DFT results

With r2SCAN, we obtain for Sc3TcAg2 (space group P4/mmm) a calculated bandgap energy of 0.0 eV. Calculations on In4Mg2Na (space group P4/mmm, #123) with r2SCAN yield a calculated bandgap energy of 0.0 eV. With HSE06, we obtain for BiO6Ra2Sb (space group Fm-3m, #225) a calculated bandgap energy of 2.7 eV. With HSE06, we obtain for AuO2Y (space group R-3m, #166) a calculated bandgap energy of 3.6 eV. Experimentally, HfGeTe4 (Cmc21) has a band gap of 0.6 eV (UV-vis-NIR absorption). With HSE06, we obtain for HfGeTe4 (space group Cmc21) a calculated bandgap energy of 0.8 eV. Calculations on GeI4Tl2 (space group P2_12_12, #18) with DD-r2SCANH with spin-orbit coupling yield a calculated bandgap energy of 2.9 eV. With HSE06, we obtain for BaSnTeS (space group P4mm) a calculated bandgap energy of 0.8 eV. With DD-r2SCANH with spin-orbit coupling, we obtain for Ac2Th2O6Te (space group I4/mmm) a calculated bandgap energy of 3.4 eV. As measured, LiGaO2 (Pna21) has a band gap of 5.2 eV. With HSE06, we obtain for lithium gallium oxide (LiGaO2) (space group Pmc2_1, #26) a calculated bandgap energy of 4.9 eV. With HSE06, we obtain for Hf2N2Se (space group P6_3/mmc, #194) a calculated bandgap energy of 1.5 eV. With r2SCAN, we obtain for InO4Rb2Sc (space group P-3m1, #164) a calculated bandgap energy of 3.3 eV. With r2SCAN, we obtain for Al2BaPd (space group Cmcm, #63) a calculated bandgap energy of 0.0 eV. With HSE06, we obtain for ClFNbO (space group C2, #5) a calculated bandgap energy of 1.7 eV. Calculations on PPd6SiZn2 (space group P4mm, #99) with PBEsol yield a calculated bandgap energy of 0.0 eV. Calculations on CCuLiN2 (space group Cmme, #67) with r2SCAN yield a calculated bandgap energy of 1.9 eV. With HSE06, we obtain for CdO6Pt3 (space group Cmmm, #65) a calculated bandgap energy of 1.2 eV. With HSE06, we obtain for orthorhombic cesium lead trichloride (space group Pnma, #62) a calculated bandgap energy of 3.1 eV. Calculations on niobium diantimonide (NbSb2) (space group C2/m, #12) with vdW-DF3-opt2 yield a calculated bandgap energy of 0.0 eV. Calculations on CF2Y2 (space group P-3m1, #164) with HSE06 yield a calculated bandgap energy of 1.9 eV. Calculations on calcite-type aluminum orthoborate with DD-r2SCANH yield a calculated bandgap energy of 10.1 eV. With HSE06, we obtain for strontium orthoborate (Sr3(BO3)2) (space group R-3c, #167) a calculated bandgap energy of 6.3 eV. In experiments on C2PdRb2 (P-3m1), the optical gap is 2.77 eV (at the absorption edge's inflection point, at an unstated temperature, by diffuse reflectance, on a powder). Calculations on C2PdRb2 (space group P-3m1, #164) with HSE06 yield a calculated bandgap energy of 2.4 eV. Calculations on C2N4Zr (space group C2/m, #12) with HSE06 yield a calculated bandgap energy of 3.0 eV. Calculations on As2Cu2O8Th5 (space group I4/mmm, #139) with r2SCAN yield a calculated bandgap energy of 0.1 eV. Calculations on Ge4Te2IBr3 (space group R3m) with r2SCAN+rVV10 yield a calculated bandgap energy of 1.2 eV. With HSE06, we obtain for Pb2InI5 (space group P3m1) a calculated bandgap energy of 1.6 eV. Calculations on PtS4SiTl2 (space group I4/mcm, #140) with HSE06 yield a calculated bandgap energy of 0.8 eV. Calculations on bismuth monobromide (BiBr) (space group C2/m, #12) with HSE06 yield a calculated bandgap energy of 1.1 eV. With r2SCAN+rVV10, we obtain for La2Sn (space group I4/mcm, #140) a calculated bandgap energy of 0.0 eV. Calculations on Cd6O20TeTi6 (space group P1, #1) with r2SCAN yield a calculated bandgap energy of 2.9 eV. With HSE06, we obtain for double perovskite Ca2NbO6Sc a calculated bandgap energy of 4.9 eV. As measured, LiF (Fm-3m) has a band gap of 13.6 eV (direct, at zone centre). With HSE06, we obtain for lithium fluoride (LiF) (space group Fm-3m, #225) a calculated bandgap energy of 11.8 eV.